{"formula": "galena (PbS)", "sg": "Fm-3m", "case": "started as R3m", "expt.": "shear modulus = 32.6 GPa (galena), Young's modulus = 70.2 GPa (rock salt, ultrasonic sound velocity), C11 = 127 GPa (galena, single crystal, 298 K), C12 = 29.8 GPa (300 K), C44 = 24.8 GPa (300 K)", "xc": "DFT (PBEsol)", "isotropic shear modulus μ (Hill approximation) [GPa]": 33.25, "polycrystalline Young's modulus (Hill) [GPa]": 84.28, "elastic stiffness c11 [GPa]": 149.5, "elastic stiffness c12 [GPa]": 15.82, "elastic stiffness c44 [GPa]": 19.98}
{"formula": "Fe2P-type Pt2Ge", "xc": "PET-OMAD-S (machine-learned potential)", "volume per atom [Å³/atom]": 15.2}
{"formula": "trigonal CaMg2Bi2", "sg": "P-3m1", "expt.": "hole mass = 0.46 m_e (single crystal, density-of-states mass from room-temperature Seebeck and Hall data)", "xc": "LDA (VWN)", "harmonic average of the effective mass of holes over crystal directions [m_0]": 0.089}
{"formula": "simple cubic Sb", "expt.": "volume = 31.55 Å³/atom (diffraction)", "xc": "RPBE", "volume per atom [Å³/atom]": 30.8}
{"formula": "rhombohedral ordered Ga0.5Al1.5O3", "sg": "R3", "xc": "DFT (PBEsol)", "volume per atom [Å³/atom]": 8.9}
{"formula": "rhombohedral ordered InSe0.5S0.5", "sg": "R3m", "xc": "DFT-LDA", "remark": "without LO-TO splitting", "highest optical phonon frequency at Γ [cm^-1]": 267}
{"formula": "GaSb", "case": "atomically thin sheet", "xc": "DFT (PBEsol)", "remark": "doubtful", "N(E) within ~0.2 eV of EF [states/eV per atom]": 0.152}
{"formula": "orthorhombic Ce2HfO6", "sg": "Immm", "case": "+3% uniaxial strain along [100]", "xc": "DFT (PBEsol)", "harmonic average of the effective mass of holes over crystal directions [m_0]": 1.569, "total energy per atom referenced to zero strain [meV per atom]": 6.410, "uniaxial stress (+ tensile, − compressive) [GPa]": 5.729}